With r2SCAN+D4, we obtain for trigonal ordered Hg0.5Zn0.5O (11-20) (#156) (6.8 Å film) an ionization potential (IP) of 6.36 eV. With vdW-DF2, we obtain for the (110) face of cubic sodium thallide (NaTl) (#221) (8.1 Å film) a workfunction of 2.92 eV. Calculations on a neutral Sn-on-Se antisite (next to 3 Sn) in SnGeSe4 (P-3m1) (24-atom cell) with PBE+D3(BJ) yield a DOS within ~0.4 eV of EF of 0.360 states/eV per atom. With MACE-MPA-0 (machine-learned potential), we obtain for monoclinic BrCl2Cs2I3Mg2 (#6) a highest zone-center phonon frequency of the computed cell of 329.2 cm^-1 and an alloy formation enthalpy from the Pm parent compounds Cs2Mg2Br3I3 and Cs2Mg2Cl3I3 of -1.845 meV/atom. Calculations on a 2D sheet of rhombohedral SSb2Te2 (#160) (3 layers) with r2SCAN+rVV10 (remark: doubtful: so small a gap may close between the k-points) yield a theoretical energy band gap of 0.02 eV. With r²SCAN, we obtain for tetragonal rutile vanadium(IV) oxide (001) (5.6 Å film) a γ_surf of 1.27 J/m^2. Calculations on a 2D sheet of hexagonal boron nitride (BN) (#187) (3 layers) with LDA yield an electron affinity of 1.75 eV. When BN (cubic, F-43m) is measured, the electron affinity is -0.3 eV. Calculations on bcc elemental iron (001) (#229) (14.2 Å film) with GGA-PBE yield a ⟨dNN⟩ of 2.446 Å, a film thickness t from the outermost nuclear positions of 12.79 Å and a shortest interatomic distance of 2.437 Å. With GGA-PBEsol, we obtain for orthorhombic ordered Hf0.5Zr0.5O2 (100) (#59) (7.2 Å film) a theoretical smallest valence-to-conduction band gap at the same k-point of 3.591 eV. With GGA-PBE, we obtain for tetragonal C2NbTi (110) (#123) (8.8 Å film) (remark: doubtful: it includes the strain energy of another functional's geometry) a γ_surf of 1.44 J/m^2. With HSE06@PBE, we obtain for hexagonal SSe2Y2 (11-20) (#187) (4.4 Å film) a theoretical smallest valence-to-conduction band gap at the same k-point of 2.039 eV. Calculations on the (100) surface of MgSb2O6 (P42/mnm) (7.0 Å film) with r2SCAN+D4 yield a theoretical smallest valence-to-conduction band gap at the same k-point of 2.373 eV. As measured, bulk MgSb2O6 (P42/mnm) has an optical gap of 4.3 eV (powder, optical).